Simulation summary

1. 2H-GaP: GW (G₀W₀@LDA) computed energy band gap 2.14 eV [experiment: GaP (P63mc): band gap 2.19 eV (nanostructure, film, 10 K, photoluminescence excitation)]
2. PbSiGe2 in P1, P1 order with 58% unlike pairs: r2SCAN density of states N(E) averaged over approximately EF ± 0.4 eV 0.089 states/eV per atom, relative energy E_rel (reference: Cm ordering) 20.46 meV atom⁻¹
3. Sr2HfMoN4 in C2/m: SevenNet-l3i5 (machine-learned potential) ΔHf -0.96 eV/atom
4. Na2Ba2H3F3 in P-4m2, at 12 GPa: mBJ (remark: doubtful) hole conductivity effective mass (directional harmonic mean) 2.165 m0
5. Mn2AlB2 MAB phase: LDA density of states N(E) averaged over approximately EF ± 0.2 eV 0.620 states/eV per atom, electron spin polarization in an energy window around EF 24.99 %, max. atomic spin moment ms 0.375 μ_B [experiment: ordered moment 0.71 μB (for Mn, 1.6 K, neutron powder diffraction)]
6. Au, +1.5% (001) biaxial strain: PBE (remark: doubtful) strain energy -0.328 meV atom⁻¹
7. Zn4S3Se in #156, +1.5% (11-20) biaxial strain: PBEsol strain energy 3.541 meV atom⁻¹, direction-averaged in-plane stress σip (positive for tension) 1.991 GPa
8. CaPbPt3O8 in R3m, +1.5% uniaxial strain along [11-20]: LDA average transverse strain -0.595 %
9. AgInCuSn intermetallic in #6: WC density of states N(E) averaged over approximately EF ± 0.2 eV 0.350 states/eV per atom
10. HfTiN2 in P-6m2: r2SCAN (remark: doubtful) average vF 4.028 10⁵ m/s
11. In2GaPAs2 in #156: LDA (remark: doubtful: it includes the strain energy of another functional's geometry) ΔHf -0.19 eV/atom
12. AlCu intermetallic in #194: PBEsol volume 15.3 Å^3/atom [experiment: AlCu (C2/m): volume 14.03 Å³/atom (diffraction)]
13. NaYV2O6 (sodium yttrium vanadium oxide) in #31: PBE+U max. atomic spin moment ms 0.980 μ_B
14. Zn4GeSiO8 in #82, +4.5% uniaxial deformation along [100], cell otherwise fixed: PBE (remark: doubtful) hole conductivity effective mass (directional harmonic mean) 4.866 m0
15. TiNb3C2N2 in #160: PET-OMat-S (machine-learned potential) (remark: without LO-TO splitting) highest phonon wavenumber at q = 0 (without LO–TO splitting) 664 1/cm
16. FePdNi6 intermetallic in #123: EAM (force field) B0 159 GPa
17. Ba2SrTi3O9 in Amm2: SevenNet-0 (machine-learned potential) ΔHf -3.15 eV/atom
18. Cd2Mg6S5Se3 in P3m1, +1.5% biaxial strain in the (0001) plane: PBE0@PBE computed minimum direct band gap 3.048 eV
19. NiFeSe2 (nickel iron selenide) in #115: rev-vdW-DF2 (remark: not the ground state) ΔHf -0.25 eV/atom
20. Pd2Ga intermetallic in #189: LDA lowest q = 0 optical phonon frequency ν_opt (minus sign if imaginary) 75.55 1/cm
21. Ge2STe in #8: PBEsol volume 22.7 Å^3/atom
22. Ca2SrP2O8 in R-3m: PBEsol effective mass of electrons 1.36 m0
23. PtNi5 intermetallic in #65, +2% [001] uniaxial strain: PBE unit-cell edge length a 3.595 Å, lattice parameter b 10.70 Å, lattice constant c 3.690 Å, D_calc 11.43 g/cm³, mean nearest-neighbor separation 2.500 Å, shortest Ni nearest-neighbour distance 2.461 Å
24. Nb2MnSi6 (niobium manganese silicide) in #21: PBE total magnetic moment per atom 0.10 μB per atom